VWIn in P4/nmm was studied in DFT-r2SCAN, where its volume per atom equals 18 Å³ per atom.

hexagonal Dy2O3 was studied in DFT-r2SCAN, where its volume per atom equals 13 Å³ per atom. In the lab, Dy2O3 (Ia-3) shows a volume of 15.01 Å³/atom (diffraction).

Cs3NbS4 in Pnma, orthorhombic was studied in DFT-HSE06, where its volume per atom equals 37 Å³ per atom.

Within DFT-r2SCAN, InZr4N5 in I4/m, tetragonal is found to have a volume per atom of 12 Å³ per atom.